Calculations on NaH3Se2O6 (No. 14) with revPBE (remark: it relaxed far from the starting structure) yield an enthalpy of formation of -0.92 eV atom⁻¹. Experimentally, it has a formation enthalpy of -1316.6 kJ/mol (single crystal, 298.15 K, solution/reaction calorimetry).
Calculations on orthorhombic LaInO3 (structure from r2SCAN relaxation) with G₀W₀@r²SCAN yield a calculated E_gap of 4.70 eV.
With r²SCAN, we obtain for CaTaO2N (Pmc21) a unit-cell parameter a of 7.790 Å, a unit cell dimension b of 5.556 Å and a c lattice constant of 5.665 Å.
With G₀W₀@r²SCAN, plus r²SCAN's shift by spin-orbit coupling, we obtain for NbS2Cl2 (No. 12) (structure from r2SCAN with the rVV10 vdW correction) a calculated Eg^dir of 2.85 eV.
With r²SCAN+D3, we obtain for jamesonite Pb4FeSb6S14 (remark: D3 may have made this false) an enthalpy of formation of -0.46 eV atom⁻¹.
With optB88-vdW, we obtain for matlockite-type SrClF (P4/nmm) an enthalpy of formation of -3.58 eV atom⁻¹.
With optB86b-vdW, we obtain for CsTbCdSe3 (Cmcm) a unit-cell parameter a of 4.254 Å, a unit cell dimension b of 15.815 Å and a c lattice constant of 11.072 Å. In the lab, CsTbCdSe3 (Cmcm) shows a = 4.261, b = 15.832, c = 11.11 Å (153 K, diffraction, on the paper's own axes).
Calculations on Ti2CS (P63/mmc) with SCAN yield a longitudinal acoustic velocity (vL) of 9.04 km s⁻¹, a transverse sound velocity of 5.53 km s⁻¹ and a Debye temperature θD of 784 K. In experiments on Ti2CS (P63/mmc), the longitudinal speed of sound is 8.18 km/s (polycrystal), the transverse speed of sound is 5.2 km/s (hexagonal 211 MAX phase, ceramic, 300 K, ultrasonic echo-pulse) and the Debye temperature is 765 K (hexagonal 211 MAX phase, ceramic, calorimetric, specific heat).
Calculations on B19 TiPd (Pmma) with r²SCANh yield an average volume per atom of 15.5 A^3/atom. Experiment gives TiPd (Pm-3m) a volume of 16.08 Å³/atom (diffraction).
Calculations on K2Ca(CO3)2 (R-3m) with PBE+D3 yield a polycrystalline shear modulus G of 22.6 GPa, a Young's modulus (isotropic average) of 58.7 GPa, an isotropic Poisson ratio ν of 0.299, an elastic constant C11 of 121 GPa, an elastic constant C12 of 38.9 GPa and an elastic constant C13 of 28.3 GPa.
With PET-OMat, Reuss's bound at 300 K, on a structure that the potential relaxed and DFT didn't, we obtain for B2 LaAg a bulk elastic modulus of 47 GPa. In the lab, LaAg (Pm-3m) shows a bulk modulus of 48.9 GPa (270 K, from measured elastic constants).
With PBEsol, we obtain for cubic Laves phase GdFe2 a magnetic moment of 1.37 μ_B/atom. Measurements on GdFe2 (Fd-3m) find a saturation moment per atom of 1.18 μB (C15 Laves phase).
Calculations on LaCuOTe (No. 129) with BLYP yield an enthalpy of formation of -1.94 eV atom⁻¹.
Calculations on K3GdF6 (No. 14) with HSEsol yield an average volume per atom of 18.6 A^3/atom.
With r²SCANh, we obtain for NaBrO3 (P213) a polycrystalline shear modulus G of 19.3 GPa, a Young's modulus (isotropic average) of 48.4 GPa, an isotropic Poisson ratio ν of 0.256, an elastic constant C11 of 63.3 GPa, an elastic constant C12 of 17.9 GPa and an elastic constant C13 of 17.9 GPa. In the lab, it shows a shear modulus of 16.68 GPa (cubic, single crystal, 298 K, Hill average of single-crystal constants, adiabatic, ultrasonic pulse), a Poisson's ratio of 0.265 (cubic, single crystal, 298 K, Hill average of single-crystal constants, adiabatic, ultrasonic pulse), a C11 of 54.5 GPa (cubic, single crystal, 298 K) and a C12 of 17 GPa (single crystal, 298 K, ultrasonic).
With LDA, we obtain for HoRh (Pm-3m) a unit-cell parameter a of 3.319 Å. In the lab, HoRh (Pm-3m) shows a = 3.377 Å (CsCl type, 298 K).
Calculations on antifluorite Na2Se (Fm-3m) with r²SCAN yield an enthalpy of formation of -1.27 eV atom⁻¹. When it is measured, the formation enthalpy is -342 kJ/mol (298 K, thermochemical tables).
Calculations on C15 GdPt2 with rVV10 (remark: in its own antiferromagnetic order) yield a magnetic moment of 0.00 μ_B/atom. In experiments on it, the net moment is 2.33 μB/atom (roughly, by magnetic measurements).
Calculations on BeAl2O4 (Pnma) with r²SCANh (remark: of the electrons alone, at long wavelengths) yield an index of refraction of 1.71 and a Δn of 0.00503. As measured, it has a refractive index of 1.748 (chrysoberyl, natural mineral) and a size of the birefringence of 0.009 (chrysoberyl, single crystal, approximate).
Calculations on sulvanite Cu3VS4 with HSEsol yield a unit-cell parameter a of 5.372 Å. Measurements on it find a = 5.38 Å (H2_4, diffraction).
With r²SCAN+rVV10, we obtain for GdAl2 (Fd-3m) an enthalpy of formation of -0.58 eV atom⁻¹.
With r²SCAN, corrected for spin-orbit coupling, we obtain for MgCu2-type NdPt2 an enthalpy of formation of -1.11 eV atom⁻¹. As measured, NdPt2 (Fd-3m) has a formation enthalpy of -293.8 kJ/mol (powder, direct synthesis calorimetry).
Calculations on Rb2ZrF6 (No. 164) with B3LYP (remark: the highest of several in any direction) yield a LO(Γ) frequency of 570 cm⁻¹.
With BLYP, we obtain for TlSe-type TlS an enthalpy of formation of -0.23 eV atom⁻¹. As measured, it has a formation enthalpy of -52.72 kJ/mol, or -0.2732 eV/atom (298 K).
With HSE06, Reuss's bound, as under hydrostatic pressure, we obtain for PbFeO(BO3) (No. 62) a bulk elastic modulus of 55 GPa.
Calculations on Na2In2GeS6 (No. 9) with rev-vdW-DF2 yield a unit-cell parameter a of 12.224 Å, a unit cell dimension b of 7.817 Å, a c lattice constant of 12.373 Å and a β of 109.06 deg. As measured, Na2In2GeS6 (Cc) has a = 12.165, b = 7.821, c = 12.236 Å (single crystal, 293 K, single-crystal X-ray diffraction, on the paper's own axes).
Calculations on NiSO4 (No. 63) with HSE06 yield a calculated E_gap of 4.99 eV.
With r²SCAN with independent particles and r²SCAN's gap, where absorption reaches 1 per μm, we obtain for chalcopyrite AgGaSe2 (No. 122) (structure from r2SCAN relaxation) a calculated optical (excitonic) gap of 1.10 eV. Measurements on AgGaSe2 (I-42d) find a band gap of 1.83 eV.
With r²SCAN, we obtain for Ag3CuS2 (No. 141) an enthalpy of formation of -0.13 eV atom⁻¹.
With HSEsol, we obtain for Mg10Si3O14(OH)4 (No. 34) a calculated Eg^dir of 7.19 eV.
With AM05, we obtain for chalcopyrite MgSiP2 (No. 122) a calculated E_gap of 1.23 eV. Experimentally, it has a band gap of 2.03 eV (chalcopyrite).
With r²SCAN, we obtain for cubic ZrC an enthalpy of formation of -1.00 eV atom⁻¹. Experiment gives it a formation enthalpy of -47.7 kcal/mol (cubic).